Computed values

compound	space group	case	theory	remark	result	measured
PtCoO2	R-3m	-	DFT-PBEsol	-	cell length a 2.809 Å; c 17.72 Å; density ρ 11.77 g/cm³; mean nearest-neighbor separation 1.912 Å; minimum distance between any two atoms 1.887 Å	a = 2.82, c = 17.8 Å (delafossite)
Pt3Au	C2/c	(001) surface, 9.1 Å film	DFT-PBEsol	-	mean nearest-neighbor separation 2.746 Å; film thickness (nucleus to nucleus) 7.171 Å; minimum distance between any two atoms 2.694 Å	-
double perovskite Ba2ScNbO6	Fm-3m	Ti_Sc, 1 in 4	SevenNet-0 (machine-learned potential)	-	energy of substitution 1.0 eV	-
Re2S3Se	Pm	P substituting for Se, 1 in 4	DFT (LDA)	-	density of states within about 0.4 eV of the Fermi energy 0.308 states/eV per atom	-
CrAu4(110) surface	I4/m	13.9 Å film	DFT-r2SCAN	doubtful: it includes the strain energy of another functional's geometry	surface energy σ 1.2 J/m2	-
SnF2(001) surface	P41212	15.0 Å film	DFT-PBE	-	mean nearest-neighbor separation 2.129 Å; film thickness (nucleus to nucleus) 12.22 Å; minimum distance between any two atoms 2.087 Å	-
AuCu3-type LaTl3(111) surface	-	11.1 Å film	DFT-PBE	-	density of states within about 0.2 eV of the Fermi energy 0.712 states/eV per atom	-
dhcp Al(0001) surface	-	4.7 Å film	SCAN	-	workfunction 4.2 eV	Al (α-Al, fcc, Fm-3m): work function = 4.28 eV
spherocobaltite (CoCO3)	-	V_Co (q = 0), 40-atom cell	DFT-PBE	doubtful: the moment doesn't fit the electron count, so bands are partly filled on this k-mesh	total spin moment ms of the cell 3.478 μ_B; largest local magnetic moment (spin contribution) 2.684 μ_B	-
SnPt2S6	-	As_S (next to 1 Pt and 2 Sn) in a sheet, 1 in 18	DFT-r2SCAN	doubtful	IP 6.1 eV	-
GeSiO4	P21/c	-	vdW-DF-cx	doubtful: it includes the strain energy of another functional's geometry	formation energy per atom -2.2 eV per atom	-
NbZrZn2	Cmm2	-	PBE+SOC	-	density of states within about 0.4 eV of the Fermi energy 0.713 states/eV per atom	-